Measurements on undoped SrTiO3 (Pm-3m) find a band gap of 3.2 eV (powder, photoelectrochemical photocurrent spectrum). With DFT (PBE), we obtain for a neutral Ti monovacancy in cubic perovskite SrTiO<sub>3</sub> (40-atom cell) (remark: doubtful: the moment doesn't fit the electron count, so bands are partly filled on this k-mesh) a calculated widest band gap in the vicinity of the Fermi level of 1.637 eV and a calculated occupied-unoccupied gap of 0.000 eV.